DFT results

formula  space group  functional  remark  result  measured
Ba2Mo3O10  No. 12  DFT-HSE06  -  optical permittivity ε_opt 5.70; optical refractive index 2.39; linear birefringence 0.360; electronic zero-frequency reflectivity R(0) 0.168; electronic polarizability volume 29.7 Å³ per formula unit  -
RbSbBrF3  No. 2  DFT-r2SCAN  -  optical permittivity ε_opt 2.84; ionic dielectric constant ε_ion 4.66; optical refractive index 1.69; linear birefringence 0.162; electronic zero-frequency reflectivity R(0) 0.065; electronic polarizability volume 12.3 Å³ per formula unit  -
La2TiVS6  No. 14  r2SCAN and PBEsol+U  -  optical permittivity ε_opt 13.5; ionic dielectric constant ε_ion 26.8; optical refractive index 3.67; linear birefringence 0.246; electronic zero-frequency reflectivity R(0) 0.327; electronic polarizability volume 40.7 Å³ per formula unit  -
CaGd2O4  No. 227  DFT-HSE06  -  optical permittivity ε_opt 3.42; optical refractive index 1.85; linear birefringence 0.000; electronic zero-frequency reflectivity R(0) 0.089; electronic polarizability volume 12.3 Å³ per formula unit  -
Li4SeO5  No. 15  DFT-HSE06  -  optical permittivity ε_opt 2.77; optical refractive index 1.66; linear birefringence 0.067; electronic zero-frequency reflectivity R(0) 0.062; electronic polarizability volume 8.50 Å³ per formula unit  -
tetragonal perovskite strontium tantalum oxynitride  -  DFT-HSE06  -  optical permittivity ε_opt 6.50; optical refractive index 2.55; linear birefringence 0.730; electronic zero-frequency reflectivity R(0) 0.191; electronic polarizability volume 10.0 Å³ per formula unit  -
Nb2Ru3Sn2  No. 160  DFT-r2SCAN  -  optical permittivity ε_opt 28.2; ionic dielectric constant ε_ion 29.4; optical refractive index 5.31; linear birefringence 0.123; electronic zero-frequency reflectivity R(0) 0.467; electronic polarizability volume 26.4 Å³ per formula unit  -
AgBi2SbS6  No. 146  DFT-HSE06  -  optical permittivity ε_opt 9.88; optical refractive index 3.14; linear birefringence 0.170; electronic zero-frequency reflectivity R(0) 0.268; electronic polarizability volume 43.1 Å³ per formula unit  -
CsCl-type cesium bromide  No. 221  DFT-HSE06  -  optical permittivity ε_opt 2.93; optical refractive index 1.71; linear birefringence 0.000; electronic zero-frequency reflectivity R(0) 0.069; electronic polarizability volume 7.22 Å³ per formula unit  electronic permittivity = 2.78, refractive index = 1.6984 (at 589.3 nm)
ErAgTe2  No. 113  DFT-HSE06  -  optical permittivity ε_opt 9.25; optical refractive index 3.04; linear birefringence 0.129; electronic zero-frequency reflectivity R(0) 0.255; electronic polarizability volume 20.0 Å³ per formula unit  -
cubic cesium lithium molybdate  -  DFT-r2SCAN  has imaginary modes  optical permittivity ε_opt 2.46; optical refractive index 1.57; linear birefringence 0.000; electronic zero-frequency reflectivity R(0) 0.049; electronic polarizability volume 11.7 Å³ per formula unit; ωLO,max 940 1/cm  electronic permittivity = 2.468 (cubic, point group -43m, single crystal, prism coupling with Sellmeier fit)
Cu2ZnZrS4  I-42m  DFT-HSE06  -  optical permittivity ε_opt 6.85; optical refractive index 2.62; linear birefringence 0.050; electronic zero-frequency reflectivity R(0) 0.200; electronic polarizability volume 25.1 Å³ per formula unit  -
Mg2SnGeP4  No. 82  DFT-HSE06  -  optical permittivity ε_opt 7.90; optical refractive index 2.81; linear birefringence 0.095; electronic zero-frequency reflectivity R(0) 0.226; electronic polarizability volume 31.3 Å³ per formula unit  -
FeTe6O13  No. 2  r2SCAN+U and HSE06  -  optical permittivity ε_opt 4.65; ionic dielectric constant ε_ion 24.2; optical refractive index 2.16; linear birefringence 0.124; electronic zero-frequency reflectivity R(0) 0.134; electronic polarizability volume 38.1 Å³ per formula unit  -
AgPt(SO4)2  C2/m  r2SCAN and HSE06  -  optical permittivity ε_opt 3.46; ionic dielectric constant ε_ion 4.15; optical refractive index 1.86; linear birefringence 0.098; electronic zero-frequency reflectivity R(0) 0.090; electronic polarizability volume 17.0 Å³ per formula unit  -
ZnMn3O10  P1  DFT-HSE06  -  optical permittivity ε_opt 4.22; optical refractive index 2.06; linear birefringence 0.738; electronic zero-frequency reflectivity R(0) 0.119; electronic polarizability volume 22.0 Å³ per formula unit  -
Nd3BeCrS7  P63  r2SCAN and HSE06  -  optical permittivity ε_opt 6.60; ionic dielectric constant ε_ion 8.24; optical refractive index 2.57; linear birefringence 0.068; electronic zero-frequency reflectivity R(0) 0.193; electronic polarizability volume 40.0 Å³ per formula unit  -
InGeMoO6  No. 102  r2SCAN+U and HSE06  -  optical permittivity ε_opt 5.12; ionic dielectric constant ε_ion 26.0; optical refractive index 2.26; linear birefringence 0.113; electronic zero-frequency reflectivity R(0) 0.150; electronic polarizability volume 13.7 Å³ per formula unit  -
scandium aluminate (ScAlO3)  No. 11  DFT-r2SCAN  -  optical permittivity ε_opt 3.32; ionic dielectric constant ε_ion 6.44; optical refractive index 1.82; linear birefringence 0.109; electronic zero-frequency reflectivity R(0) 0.085; electronic polarizability volume 6.16 Å³ per formula unit  -
Ca2TiMoO6  P-1  DFT-HSE06  -  optical permittivity ε_opt 6.60; optical refractive index 2.57; linear birefringence 0.530; electronic zero-frequency reflectivity R(0) 0.193; electronic polarizability volume 18.0 Å³ per formula unit  -
CuCrGeS4  No. 74  DFT-HSE06  -  optical permittivity ε_opt 9.19; optical refractive index 3.03; linear birefringence 0.061; electronic zero-frequency reflectivity R(0) 0.254; electronic polarizability volume 21.4 Å³ per formula unit  -
Pb3O2I2  No. 62  r2SCAN and r2SCAN+rVV10  -  optical permittivity ε_opt 5.86; ionic dielectric constant ε_ion 11.9; optical refractive index 2.42; linear birefringence 0.038; electronic zero-frequency reflectivity R(0) 0.172; electronic polarizability volume 29.4 Å³ per formula unit  -
K3ZnH5  No. 140  DFT-HSE06  -  optical permittivity ε_opt 2.81; optical refractive index 1.68; linear birefringence 0.018; electronic zero-frequency reflectivity R(0) 0.064; electronic polarizability volume 13.9 Å³ per formula unit  -
cobalt aluminate spinel  -  PBEsol+U  -  optical permittivity ε_opt 3.72; ionic dielectric constant ε_ion 5.57; optical refractive index 1.93; linear birefringence 0.000; electronic zero-frequency reflectivity R(0) 0.101; electronic polarizability volume 7.56 Å³ per formula unit  refractive index = 1.74 (298 K, blue light)
ZnMoTeO6  No. 18  r2SCAN and r2SCAN+rVV10  -  optical permittivity ε_opt 4.62; ionic dielectric constant ε_ion 11.2; optical refractive index 2.15; linear birefringence 0.284; electronic zero-frequency reflectivity R(0) 0.133; electronic polarizability volume 15.1 Å³ per formula unit  -
Ba3SnO4  No. 31  DFT-HSE06  -  optical permittivity ε_opt 4.34; optical refractive index 2.08; linear birefringence 0.120; electronic zero-frequency reflectivity R(0) 0.123; electronic polarizability volume 20.4 Å³ per formula unit  -
α-platinum dioxide  No. 186  r2SCAN and r2SCAN+rVV10  -  optical permittivity ε_opt 7.60; ionic dielectric constant ε_ion 2.26; optical refractive index 2.76; linear birefringence 1.209; electronic zero-frequency reflectivity R(0) 0.219; electronic polarizability volume 5.70 Å³ per formula unit  -
HgP2  P63/mmc  r2SCAN and r2SCAN+rVV10  -  optical permittivity ε_opt 18.8; ionic dielectric constant ε_ion 0.92; optical refractive index 4.33; linear birefringence 0.831; electronic zero-frequency reflectivity R(0) 0.391; electronic polarizability volume 13.8 Å³ per formula unit  -
NiMn2O4  Imma  r2SCAN+U and HSE06  -  optical permittivity ε_opt 6.42; ionic dielectric constant ε_ion 5.73; optical refractive index 2.53; linear birefringence 0.186; electronic zero-frequency reflectivity R(0) 0.188; electronic polarizability volume 11.4 Å³ per formula unit  -
GeSi2As3  No. 12  DFT-HSE06  -  optical permittivity ε_opt 10.1; optical refractive index 3.17; linear birefringence 0.473; electronic zero-frequency reflectivity R(0) 0.271; electronic polarizability volume 24.9 Å³ per formula unit  -
LaInF6  No. 225  DFT-HSE06  -  optical permittivity ε_opt 1.90; optical refractive index 1.38; linear birefringence 0.000; electronic zero-frequency reflectivity R(0) 0.025; electronic polarizability volume 9.40 Å³ per formula unit  -
Y2BiIrO8  Cmmm  DFT-HSE06  -  optical permittivity ε_opt 5.78; optical refractive index 2.41; linear birefringence 0.763; electronic zero-frequency reflectivity R(0) 0.170; electronic polarizability volume 24.1 Å³ per formula unit  -